Computed values

YCoSi (space group P4/nmm, tetragonal); r2SCAN+rVV10; volume: 17 Å³ per atom
RbLi2SbBr6 (space group R-3, rhombohedral), under biaxial strain of -0.8% in the (0001) plane; vdW-DF-cx; volume: 32 Å³ per atom
hcp gold (space group P6_3/mmc, hexagonal); EAM (force field); volume: 17 Å³ per atom [experiment: volume = 17.77 Å³/atom (diffraction)]
Cd4Zn3Te7 (space group R3m); PET-OMat-S (machine-learned potential); volume: 33 Å³ per atom
SnZn3Se2STe (space group Cm, monoclinic); HSE06; volume: 26 Å³ per atom
Ga3BN4 (space group P-43m, cubic); mBEEF; volume: 10 Å³ per atom
Cu2GaAlO4 (space group Pmma, orthorhombic); r2SCAN; volume: 10 Å³ per atom
scandium monoselenide (ScSe) (space group P-6m2, hexagonal); LDA; volume: 19 Å³ per atom [experiment: ScSe (Fm-3m): volume = 20.09 Å³/atom (diffraction)]